{"formula": "NiCu3", "sg": "I4/mmm, no. 139", "case": "(100)-oriented surface, film thickness 7.1 Å", "xc": "HISS", "remark": "doubtful", "density of electronic states g(E) within roughly 0.2 eV on either side of the Fermi level [states/eV per atom]": 0.190}
{"formula": "CdO (cadmium(II) oxide)", "sg": "I4/mcm, no. 140", "xc": "r²SCAN", "atomic volume [Å^3/atom]": 17.2, "lab value": "CdO (Fm-3m): volume = 12.94 Å³/atom (diffraction)"}
{"formula": "TaRuCo2", "sg": "I4/mmm, no. 139", "case": "(100)-oriented surface, film thickness 7.4 Å", "xc": "HISS", "work function φ [eV]": 4.32}
{"formula": "ScCuSSe", "sg": "C2/m, no. 12", "case": "(100)-oriented surface, film thickness 6.2 Å", "xc": "r²SCAN", "ionization potential (IP) [eV]": 4.86}